Calculated properties

Compound  Space group  Case  Functional  Mean atomic volume [Å3/atom]  experiment
MgZn2S3  P3m1  -  CAM-B3LYP  20.9  -
K2TaNbO6  Imm2  +1% equibiaxial strain in (010)  DFT (PBEsol)  12.9  -
RbKH2Cl4  I422  -  r2SCAN meta-GGA  25.0  -
La2Pt4ZnAg3  C222  -  r2SCAN+D3(BJ)  20.1  -
AgPbBr3  Pm  -  DFT (PBEsol)  35.7  -
Sn4SSe2Te  Cmmm  -  DFT-LDA  26.6  -
CdSrICl3  R3m  -  r2SCAN meta-GGA  32.0  -
InPd  P63/mmc  -  optB88-vdW  20.8  -
KCuH2  C2/m  ε_[001] = +3%, uniaxial  PET-MAD-S 1.6+D3(BJ) (machine-learned potential)  15.5  -
HfZrTi4  Immm  -  HSE12s  19.1  -
hcp Au  P63/mmc  started as hcp  EAM (force field)  16.8  volume 17.77 Å³/atom (diffraction)
ZrTi2O6  Cm  -  CHGNet 0.3.0 (machine-learned potential)  12.0  -
magnesium gallium selenide  Cmcm  -  SevenNet-0 (machine-learned potential)  21.4  -
K3Ta2SbO9  P-3m1  -  DFT (PBEsol)  12.6  -
Ag2ZnGeTe4  I-42m  -  r2SCAN+SOC  30.7  -
AuSn  I4/mmm  -  optB88-vdW  24.0  AuSn (P63/mmc): volume 22.35 Å³/atom (diffraction)
Cd3PBrI2  Pm  ε_[010] = +0.75%, uniaxial  r2SCAN meta-GGA  35.6  -
SrCu2Te2  I4/mmm  ε_[100] = +1.2%, uniaxial  rev-vdW-DF2  25.0  -
MgCdSeS  I41md  -  DFT (PBEsol)  20.0  -
α-NaFeO2-type SrHfN2  R-3m  -2% equibiaxial strain in (0001)  DFT-LDA  13.3  -
Rb2Li2TeSe  Imma  -  HSE06 hybrid DFT  29.7  -
Ag4BC  P4/mmm  -  PET-OMAD-S (machine-learned potential)  14.0  -
Ag3WO3F3  R3  -  DFT (PBEsol)  14.1  -
Al6N5P  P31m  -  DFT (PBEsol)  11.7  -